{"compound": "Si₁₃C", "space_group": "Imm2, No. 44", "system": "pressurized to 20 GPa", "method": "GFN1-xTB (tight binding)", "calculated band gap [eV]": 0.0}
{"compound": "Hg₂GeTe₄", "space_group": "I4̄, No. 82", "method": "DFT-HSE06", "calculated band gap [eV]": 0.8, "measured": "band gap 0.4 eV (polycrystal, Goldsmid-Sharp estimate from the measured Seebeck maximum)"}